Computed values

Compound	Space group	Theory	Result	experiment
hexagonal Fe₂P	P-62m, hexagonal	r²SCAN	logarithmic derivative of the magnetic moment with respect to volume 0.62; B 224 GPa	bulk modulus 165 GPa (powder)
tetragonal NiCu₅Zn₂	P4/mmm, tetragonal	r²SCAN	Ni 3d contribution to N(EF) in states per eV per Ni atom 0.80; Cu 3d contribution to N(EF) in states per eV per Cu atom 0.096; Zn 3d contribution to N(EF) in states per eV per Zn atom 0.011	-
orthorhombic Ca₇IrN₆	Ibam, orthorhombic	r²SCAN	total magnetic moment per atom 0.0 μB/atom	-
Ni2CuGa	Fm-3m	r²SCAN	Ni 3d electron count per atom (filled states) 8.9; occupied Ni 3d band center relative to the Fermi level -1.93 eV; Cu 3d electron count per atom (filled states) 9.7; occupied Cu 3d band center relative to the Fermi level -3.14 eV; Ga 4s electron count per atom (filled states) 1.3; occupied Ga 4s band center relative to the Fermi level -7.68 eV	-
orthorhombic NaCuHfSe₃	Pnma, orthorhombic	HSE	theoretical VBM–CBM gap 1.1 eV	NaCuHfSe3 (P21/m): band gap 1.3 eV (powder, diffuse reflectance)
tetragonal MgNiRh₂	P4/mmm, tetragonal	r²SCAN	theoretical VBM–CBM gap 0.0 eV	-
rhombohedral C₉H₁₈AgClN₆S₃	R3c, rhombohedral	r2SCAN+rVV10 shifted to the HSE06 gap	energy at which direct absorption first reaches 1 per micrometre 4.60 eV; theoretical offset of the absorption onset above the band gap 0.10 eV; energy at which direct absorption first reaches 10 per micrometre 4.84 eV; absorption coefficient at 589 nm from direct transitions 0.00 per μm; maximum theoretical PV efficiency for a 0.5-micrometer-thick absorber (direct absorption only) 0.0 %	-
cubic Zr₂FeRu	Fm-3m, cubic	r²SCAN	heat of formation -0.4 eV atom⁻¹	-
orthorhombic YbNiSn	Pnma, orthorhombic	r²SCAN	elastic tensor component C11 126 GPa; elastic tensor component C12 38.6 GPa; elastic tensor component C13 61.3 GPa; elastic tensor component C22 146 GPa; elastic tensor component C23 78.4 GPa; elastic tensor component C33 126 GPa	-
orthorhombic HfMn₄Ge₆	Fmm2, orthorhombic	r²SCAN	total magnetic moment per atom 0.0 μB/atom	-
monoclinic BiSnSe	Cm, monoclinic	HSE	theoretical VBM–CBM gap 0.0 eV	-
BaSc2Te4	Pnma	r2SCAN+rVV10	principal EFG component Vzz at the Ba site 2.74 ×10²¹ V/m²; EFG asymmetry parameter η at the Ba site 0.33; Ba quadrupolar coupling constant CQ (absolute value) 15.6 MHz; Ba NQR frequency ν_NQR (highest line) 7.95 MHz	-